Calculated properties

rhombohedral SnGe₂C (No. 160); PBEsol; ΔEf: 0.48 eV/atom
monoclinic V₂GeSi₃ (No. 5); PBEsol; ΔEf: -0.45 eV/atom
orthorhombic HfTi₂VSi₄ (No. 25), P = 2 GPa; r2SCAN; unit-cell edge length a: 3.560 Å; b lattice parameter: 7.378 Å; lattice constant c: 4.551 Å; crystallographic density Dx: 6.077 g/cc; mean distance to the closest neighbouring atom: 2.551 Å; shortest bond length from Ti to its first coordination sphere: 2.503 Å
rhombohedral Al₂SeS (No. 160), P = 1.5 GPa; r2SCAN+rVV10; V/N: 22.3 Å³/atom
rhombohedral CsLuCl₄ (No. 166); PBEsol (remark: doubtful); directional harmonic mean hole mass ⟨1/mh*⟩⁻¹: 2.501 m_e
monoclinic Ga₅AlN₆ (No. 8), -2.4% equibiaxial strain in (001); PET-OMAD-S (machine-learned potential); strain energy: 17.47 meV per atom; mean biaxial stress (tension positive): -10.74 GPa
hexagonal CoBC (No. 187); PBE; N(E) within ~0.2 eV of EF: 1.016 states/eV per atom; mean magnitude of the group velocity on the Fermi surface: 1.915 10⁵ m/s; spin polarization P close to the Fermi level: -86.93 %; largest on-site spin moment: 1.584 Bohr magnetons
W2SSeTe2 (P3m1), +1.5% biaxial strain in the (0001) plane; r2SCAN+D3(BJ); lowest zone-center optical phonon frequency (negative if imaginary): 22.45 cm⁻¹
Sn3Si7 (I-4m2), +1.5% uniaxial strain along [001]; r2SCAN; unit-cell edge length a: 4.040 Å; lattice constant c: 29.58 Å; crystallographic density Dx: 3.802 g/cc; mean distance to the closest neighbouring atom: 2.474 Å; shortest bond length from Si to its first coordination sphere: 2.407 Å; maximum first-shell bond length around silicon: 2.567 Å
monoclinic cadmium metastannate (No. 12), under biaxial strain of +2% in the (010) plane, other dimensions fixed; LDA (remark: doubtful: the gap is so narrow that the bands may be inverted); directional harmonic mean hole mass ⟨1/mh*⟩⁻¹: 2.741 m_e
tetragonal Hf₄CrN₅ (No. 87), -1% equibiaxial strain in (001); PBE; N(E) within ~0.2 eV of EF: 0.366 states/eV per atom; spin polarization P close to the Fermi level: 17.53 %; largest on-site spin moment: 2.829 Bohr magnetons
double perovskite MgPb₂TeO₆ (No. 225); HSE06@PBE; computed minimum direct band gap: 3.941 eV
orthorhombic ScCa₂TaO₆ (No. 25), lattice fixed to that of ScPb₂TaO₆; PBEsol; mean distance to the closest neighbouring atom: 2.028 Å; mean Ca-site bond distance (CN = 6): 2.540 Å
orthorhombic Hf₃V₂N₅ (No. 71); PW91; N(E) within ~0.2 eV of EF: 0.542 states/eV per atom; spin polarization P close to the Fermi level: 30.56 %; largest on-site spin moment: 1.293 Bohr magnetons
TiReS₄, isolated sheet; PW91; N(E) within ~0.2 eV of EF: 0.294 states/eV per atom
cubic SrTiO3 (Pm-3m), -3% biaxial strain in the (111) plane; HSE06; computed VBM–CBM gap: 3.29 eV; vs observed: unstrained SrTiO3 (cubic perovskite, Pm-3m): band gap 3.2 eV
trigonal Zn₆S₂Se₃Te (No. 156), +4.5% [0001]/[11̄00] shear strain; PBEsol; strain energy: 3.250 meV per atom; shear stress: 1.034 GPa
quartz (silicon dioxide) (No. 152), under uniaxial strain of +1% in the [0001] direction; PBEsol; V/N: 13.0 Å³/atom; vs observed: unstrained SiO2 (P3121): volume 12.58 Å³/atom (diffraction)
Mg2CdWTe6 (Imm2); r2SCAN; V/N: 38.4 Å³/atom
orthorhombic HfWO₅ (No. 31), under uniaxial strain of -1.5% in the [100] direction, other dimensions fixed; RPBE; computed minimum direct band gap: 1.042 eV
Sb4SSe3I4 (Pm); PET-MAD-S 1.6+D3(BJ) (machine-learned potential); ΔEf: -0.50 eV/atom
orthorhombic Cd₂MnO₄ (No. 69); PBEsol; V/N: 11.2 Å³/atom
orthorhombic Hf₂VTiO₈ (No. 25); PBE; largest on-site spin moment: 1.168 Bohr magnetons
HfZrGeSnO8 (I-4); RPBE; computed VBM–CBM gap: 3.14 eV